PET-OMat-S (machine-learned potential) predicts that Ti2NiAu (P4mm) has a lowest zone-center optical phonon frequency (negative if imaginary) of 116.5 cm-1.
DFT (LDA) gives MoFeCoPb (F-43m) (on the lattice of CrFeCoPb) a DOS near E_F (about ±0.2 eV) of 1.272 states/eV per atom, an average electron speed at the Fermi level of 1.699 10⁵ m/s, a spin polarization near the Fermi level of 0.84 % and a maximum local spin moment of 1.113 Bohr magnetons.
optB86b-vdW gives FeCo3Cu2 (P2/m) a DOS near E_F (about ±0.2 eV) of 1.051 states/eV per atom, a spin polarization near the Fermi level of -65.51 % and a maximum local spin moment of 2.379 Bohr magnetons.
DFT (r2SCAN) gives Na2SnZrS4 (P2/m) (on the lattice of Na2SnZrSe4) an average nearest-neighbor distance of 2.771 angstrom and a mean bond length between the S site and its 6 nearest neighbours of 2.935 angstrom.
hybrid DFT (HSE06) predicts that Ti2TaCu6 (P6/mmm) (remark: doubtful: it includes the strain energy of another functional's geometry) has a heat of formation of 0.01 eV per atom.
DFT-PBEsol gives CsZnTlF4 (I4mm) (+1% uniaxial strain along [001]) (remark: without LO-TO splitting) a highest-frequency Γ mode without LO–TO splitting of 386 cm-1.
DFT-PBEsol gives Zr2NbRh (P4/mmm) (remark: without LO-TO splitting) a highest-frequency Γ mode without LO–TO splitting of 218 cm-1.
r²SCAN+D3(BJ)-ATM gives CsRbGeBr4 (I4mm) (+2% biaxial strain in the (110) plane) a computed bandgap energy of 1.31 eV.
DD-r²SCANH gives zinc blende ZnTe (at 2 GPa) a computed smallest direct gap of 2.704 eV. As measured, ZnTe (cubic, F-43m) at ambient pressure has a band gap of 2.26 eV (300 K).
rMS-RPBEl predicts that Ga3SbTe2 (P-3m1) has a V/N of 24.6 A^3/atom.
DFT (r2SCAN) predicts that KInTe2 (I4/mcm) (remark: without LO-TO splitting) has a highest-frequency Γ mode without LO–TO splitting of 187 cm-1.
DFT-PBEsol predicts that InGa6Sb5As2 (R3m) has a V/N of 27.6 A^3/atom.
DFT-PBEsol predicts that C14 Laves phase Na2K has a lowest zone-center optical phonon frequency (negative if imaginary) of 44.69 cm-1.
r²SCAN+D3(BJ) predicts that zircon-type ZrSiO4 (+4.5% biaxial strain in the (110) plane, other dimensions held) has a lowest zone-center optical phonon frequency (negative if imaginary) of 150.2 cm-1, an average ε_∞ of 3.982 and an isotropically averaged refractive index n(λ → ∞) of 1.996. Measurements on unstrained ZrSiO4 (zircon, I41/amd) find an electronic permittivity of 3.84 (above 10^12 Hz) and a refractive index of 1.95 (at 589 nm).
optPBE-vdW gives Cd2Hg3Zn3S8 (P3m1) (remark: doubtful: the gap is so narrow that the bands may be inverted) a CBM effective mass of 0.06 m_e.
MS0 predicts that calcium orthosilicate (Fddd) has a V/N of 13.3 A^3/atom. Measurements on Ca2SiO4 (P21/c) find a volume of 12.36 Å³/atom (diffraction).
LAK predicts that Ga2AlAsSb2 (P3m1) (+1.5% uniaxial strain along [0001]) has a V/N of 28.8 A^3/atom.
DFT (r2SCAN) predicts that RbIO3 (R3m) (on the lattice of CsIO3) has a static relative permittivity of 9.9.
hybrid DFT (HSE06) predicts that V2Pt3Zn (P4/mmm) (-0.75% uniaxial strain along [001]) has a computed bandgap energy of 0.00 eV.
PET-MAD-S 1.6 (machine-learned potential) predicts that KTe (Pbam) (-1.6% biaxial strain in the (001) plane) has a V/N of 34.8 A^3/atom. Experiment gives unstrained KTe (P63/mmc) a volume of 42.70 Å³/atom (diffraction).
hybrid DFT (HSE06) gives Ca2PN3 (Cmc21) a computed smallest direct gap of 3.788 eV.
hybrid DFT (HSE06) gives RbInO2 (R3m) a heat of formation of -1.52 eV per atom.
hybrid DFT (HSE06) gives RbCaSbI6 (P312) (remark: without LO-TO splitting) a highest-frequency Γ mode without LO–TO splitting of 184 cm-1.
r²SCAN+rVV10+SOC gives MgCd4SSe4 (R3m) (remark: doubtful: it includes the strain energy of another functional's geometry) a heat of formation of -0.88 eV per atom.